Simulation summary

At the PBEsol level, cesium dichloroiodate (P63/mmc) shows a volume of 51 Å3/atom. Experiment gives CsICl2 (R-3m) a volume of 35.27 Å³/atom (diffraction).